Simulation summary

LaAu3Si2 (space group P6/mmm) by r2SCAN → volume per atom 19.6 A^3/atom
Cu2HgSiTeS3 (space group Cm) by HSE06 → volume per atom 21.6 A^3/atom
Bi10Se3 (space group R-3m) by r2SCAN+D4 → volume per atom 33.2 A^3/atom
BaYCuS3 (space group Cmcm) by r2SCAN → volume per atom 23.2 A^3/atom
Ba2ZnGe2OS6 (space group P-421m) by r2SCAN+rVV10 → volume per atom 24.7 A^3/atom; vs experiment: volume 24.96 Å³/atom (diffraction)
wakefieldite (YVO4) by r2SCANh → volume per atom 13.2 A^3/atom; vs experiment: volume 13.28 Å³/atom (diffraction)
Sn2S (space group Cmcm) by optB86b-vdW → volume per atom 30.1 A^3/atom
Sr4PtCu3 (space group Pmm2) by PBEsol → volume per atom 26.6 A^3/atom
orthorhombic perovskite CaCrO3 by r2SCAN+U → volume per atom 10.5 A^3/atom
GaOF (space group Pmn2_1) by r2SCAN → volume per atom 10.5 A^3/atom
Sc3AlB4 (space group Pmmm) by PBEsol → volume per atom 11.9 A^3/atom
Sb4As3 (space group R-3m) by r2SCAN+rVV10 → volume per atom 26.7 A^3/atom
SrCd (space group Pm-3m) by r2SCAN → volume per atom 32.9 A^3/atom; vs experiment: volume 32.07 Å³/atom (diffraction)
ErSiO (space group P-3m1) by r2SCAN+rVV10 → volume per atom 16.9 A^3/atom
double perovskite Ba2MnMoO6 (space group Fm-3m) by r2SCAN+U → volume per atom 13.8 A^3/atom; vs experiment: volume 13.69 Å³/atom (diffraction)
HfTiN (space group C2/m) by r2SCAN → volume per atom 14.1 A^3/atom
Bi4TeS5 (space group C2/m) by r2SCAN+rVV10 → volume per atom 29.6 A^3/atom
ZrTi3Al4 (space group P4/mmm) by r2SCAN → volume per atom 16.9 A^3/atom
Zr2Zn (space group I4/mmm) by r2SCAN → volume per atom 20.4 A^3/atom
Zr2TaC3 (space group I4/mmm) by r2SCAN → volume per atom 12.3 A^3/atom
ScRh6SiP3 (space group P-6) by r2SCAN → volume per atom 14.0 A^3/atom
Rb2PtAs2 (space group Cmcm) by r2SCAN+rVV10 → volume per atom 29.9 A^3/atom
Cs2LiTbCl6 (space group Fm-3m) by r2SCAN → volume per atom 29.0 A^3/atom
Ag3VO4 (space group I-42m) by r2SCAN+rVV10 → volume per atom 14.9 A^3/atom; vs experiment: Ag3VO4 (C2/c): volume 14.55 Å³/atom (153 K, diffraction)
ZnInAsTe (space group R3m) by rev-vdW-DF2 → volume per atom 29.0 A^3/atom
Li9BaZn3 (space group C2/m) by r2SCAN → volume per atom 20.4 A^3/atom
PbCu2O2 (space group C2/c) by r2SCANh → volume per atom 15.1 A^3/atom; vs experiment: volume 15.08 Å³/atom (diffraction)
cubic perovskite CaSnO3 (space group Pm-3m) by r2SCAN → volume per atom 13.0 A^3/atom; vs experiment: volume 10.97 Å³/atom (diffraction)
Ba4In2N (space group I4_1/amd) by r2SCAN → volume per atom 34.7 A^3/atom
Rb2Pb4O7 (space group P-1) by HSE06 → volume per atom 19.3 A^3/atom
La2MgIrO6 (space group P2_1/c) by r2SCAN → volume per atom 12.4 A^3/atom
PbSn3O8 (space group P3221) by HSE06 → volume per atom 18.4 A^3/atom